Calculated properties

Q: What does PBE+D3(BJ) give for LiSbO₂ (space group P4mm)?
A: The volume is 13.9 Å³/atom.

Task: estimate the GGA-PBE result for CoPd₂Si₆ (space group Immm).
Answer: volume 15.0 Å³/atom

Q: What does LDA give for Mg₃MnTe₄ (space group P4̄m2)?
A: The volume is 31.2 Å³/atom.

Q: What does GGA-PBE give for LiNbO₂ (lithium niobite) (space group P6̄m2)?
A: The volume is 10.3 Å³/atom.
As measured, LiNbO2 (P63/mmc) has a volume of 9.66 Å³/atom (diffraction).

Q: What does GGA-PBEsol give for AlN (aluminium nitride) (space group P6̄m2)?
A: The volume is 8.9 Å³/atom.
When AlN (P63mc) is measured, the volume is 10.43 Å³/atom (diffraction).

Q: What does r²SCAN give for Sc₂TaNbO₈ (space group P1)?
A: The volume is 11.8 Å³/atom.

Q: What does SevenNet-0+D3(BJ) (machine-learned potential) give for MgSnO2 (space group Imma)?
A: The volume is 16.5 Å³/atom.

Q: What does GGA-PBE give for Au₂S (aurous sulfide) (space group Cmcm)?
A: The volume is 26.0 Å³/atom.
As measured, Au2S (Pn-3m) has a volume of 21.09 Å³/atom (diffraction).

Q: What does PW91 give for cubic barium titanium oxide (space group Pm3̄m) (at 4 GPa)?
A: The volume is 12.7 Å³/atom.
As measured, BaTiO3 (Pm-3m) at ambient pressure has a volume of 12.86 Å³/atom (diffraction).

Q: What does GGA-PBE give for GeSi3C6 (space group Cm) (+2.4% biaxial strain in the (010) plane)?
A: The volume is 10.3 Å³/atom.

Task: estimate the GGA-PBEsol result for In₃P₂As (space group Cc) (-0.5% uniaxial strain along [001]).
Answer: volume 26.2 Å³/atom

Task: estimate the GGA-PBEsol result for CdB₂ZrO₆ (space group R3̄) (-1% biaxial strain in the (0001) plane).
Answer: volume 10.8 Å³/atom

Q: What does LDA give for B20 ruthenium monosilicide (+1.5% uniaxial strain along [001])?
A: The volume is 12.8 Å³/atom.

Task: estimate the SevenNet-0+D3(BJ) (machine-learned potential) result for demicheleite-(Cl) (bismuth sulfide chloride) (-0.5% biaxial strain in the (001) plane).
Answer: volume 25.2 Å³/atom
In experiments on unstrained BiSCl (Pnma), the volume is 25.79 Å³/atom (diffraction).

Q: What does r²SCAN give for PbSi₂ (space group P3m1)?
A: The volume is 26.2 Å³/atom.

Task: estimate the Vashishta (force field) result for 24R-carborundum (-0.5% biaxial strain in the (0001) plane).
Answer: volume 10.3 Å³/atom
Experiment gives unstrained SiC (24-layer polytype, R3m) a volume of 10.37 Å³/atom (diffraction).